DFT results

- Cr2V3 in I4/mmm, tetragonal, (001) facet, 14.5 Å thick film: BEEF-vdW calculated E_gap 0.0 eV
- calcium molybdenum oxide in I4_1/amd, tetragonal: r²SCAN+rVV10 calculated E_gap 4.2 eV [experiment: CaMoO4 (I41/a): band gap = 4.76 eV (single crystal, optical absorption edge)]
- Ag4Cu3Pt in C2/m, monoclinic: BEEF-vdW calculated E_gap 0.0 eV
- Ru2PtNiAl4 in P4mm, (110) surface, 6.4 Å film: r²SCAN calculated E_gap 0.0 eV
- C3N6ScY in Cm, monoclinic: DD-RSH-CAM calculated E_gap 4.0 eV
- AuSbSn in P2_13, cubic, (001) facet, 10.0 Å thick film: HSE06 calculated E_gap 0.0 eV
- Mo2NiRh in Pmmm, orthorhombic: HSE06 calculated E_gap 0.0 eV
- CrFe3Nb2 in R-3m, rhombohedral: PBEsol+DMFT calculated E_gap 0.0 eV
- AgHfZn in P4/nmm, tetragonal, (100) facet, 7.8 Å thick film: HSE06 calculated E_gap 0.0 eV
- MgCd2Zn3O6 in P31m: HSE12s calculated E_gap 2.6 eV
- Sn2S3Te in C2/m: HSE06+D3 calculated E_gap 1.2 eV
- Co2Ni3Pt2 in P-1, triclinic: HSE06 calculated E_gap 0.0 eV
- AlGaN2 in P3m1, trigonal, (11-20) facet, 7.9 Å thick film: rSCAN calculated E_gap 2.5 eV
- C4HfSi2W in P3m1, trigonal: WC calculated E_gap 0.0 eV
- La2NiTiO6 in P21/c, (010) surface, 11.1 Å film: r²SCAN calculated E_gap 2.0 eV
- Cd2Mg2S3Se in Cm, monoclinic, (010) facet, 6.2 Å thick film: sX-LDA calculated E_gap 2.9 eV